DFT results

r²SCAN gives Ca5Ir19P12 in P-62m an interband contribution to ε2 at 3 eV of 14 and an interband contribution to ε2 at 5 eV of 9.6.

r²SCAN predicts that BaSrMg in Pnma has an ωp of 2.51 eV, a square root of the mean-square Fermi velocity of 3.66 ×10⁵ m/s, a λ × ρ0 of 30.6 ×10⁻¹⁶ Ω m², an ωp,min of 2.00 eV, an ωp,max of 2.77 eV and a ρ × λ (best axis) of 26.1 ×10⁻¹⁶ Ω m².

r²SCAN predicts that Ta₅Ru₃ in Cmmm has a CIE 1976 lightness of 83, a color coordinate a* of 0.00, a color parameter b* of 2 and a C*ab of 2.

r²SCAN gives CrFeAs in F4̄3m a bare Drude plasma energy of 3.79 eV, a lowest bulk plasmon energy of 16.87 eV, a solar absorptance at zero transmittance of 52 %, a daylight transmittance of a 10 nm film of 30 % and an interband ε2 averaged over 800–2500 nm of 17. Experiment gives CrFeAs (P-62m) a plasma energy of 0.879 eV (along c, 6 K, reflectance).